Rb4HgP2 (space group R-3m) / PBEsol / K_0: 16 GPa
Sr3CdF8 (space group Pm-3m) / PBE / K_0: 71 GPa
MgZnO2 (space group Pmn21) / r2SCAN / K_0: 137 GPa
Cu2OSe (space group P-4m2) / PBE / K_0: 92 GPa
cubic perovskite LiSrH3 / PBE / K_0: 42 GPa
Mg2CdZnO4 (space group R-3m) / PBEsol / K_0: 161 GPa
V3GeTe5Se (space group Fmm2) / PET-MAD-S 1.6 (machine-learned potential) / K_0: 85 GPa
Sr2Hg4CdSn (space group R-3m) / PBE / K_0: 33 GPa
YSc2P3 (space group P4/mmm) / PET-MAD-S 1.6 (machine-learned potential) / K_0: 91 GPa
Zn2SSe (space group P3m1) / LDA / K_0: 77 GPa
Na4Mg2SeS3 (space group P1) / SevenNet-l3i5 (machine-learned potential) / K_0: 23 GPa
Sn2SiGeO8 (space group Immm) / rigid-ion Morse (force field) / K_0: 253 GPa
GaAl2As2Sb (space group P3m1), constrained to the GaAl2P2Sb lattice / LDA / K_0: 90 GPa
MgCo3O4 (space group P2/m) / rigid-ion Morse (force field) (remark: doubtful) / K_0: 161 GPa
InGaAs2 (space group P3m1), on the lattice of InGaSb2 / PBE / K_0: 14 GPa
rock-salt ZnO (space group Fm-3m) / PET-OMat-S (machine-learned potential) / K_0: 160 GPa; vs experiment: bulk modulus = 194 GPa (powder, 300 K, high-pressure X-ray diffraction)
ZrSe2 (space group P-3m1) / LDA / K_0: 47 GPa
Li2AgIn (space group Fm-3m) / PBEsol / K_0: 45 GPa
Li2BiNbO6 (space group R3) / PET-OMAD-S (machine-learned potential) / K_0: 106 GPa
GeSi4C5 (space group I-4) / GFN1-xTB (tight binding) / K_0: 196 GPa
Ga8Te2Se3S3 (space group P3m1) / PET-OMat-S+D3(BJ) (machine-learned potential) / K_0: 31 GPa
GaAlNP (space group R3m) / PET-OMat-S (machine-learned potential) / K_0: 98 GPa
Ti4C3N (space group Pm-3m) / RPBE / K_0: 248 GPa
Fe8CuNi3 (space group P-3m1) / SevenNet-0 (machine-learned potential) / K_0: 85 GPa
ZrMoSi2 (space group R-3m) / PBE / K_0: 141 GPa
In2B2P3As (space group Pm) / PET-OMat-S (machine-learned potential) / K_0: 63 GPa
Al4SbAs3 (space group P-43m) / PET-MAD-S 1.6+D3(BJ) (machine-learned potential) / K_0: 64 GPa
MgZnSn2O6 (space group R3) / PBEsol / K_0: 156 GPa
rock salt InP (space group Fm-3m) / PET-MAD-S 1.6 (machine-learned potential) / K_0: 78 GPa; vs experiment: bulk modulus = 130 GPa (6-coordinate, high-pressure phase)
ScGaN2 (space group P3m1) / LDA / K_0: 168 GPa
TiTaAl2 (space group C2/m) / LDA / K_0: 149 GPa
ScN (space group Fm-3m) / LDA / K_0: 229 GPa; vs experiment: bulk modulus = 221 GPa (powder, synchrotron XRD in a diamond anvil cell to 53.9 GPa)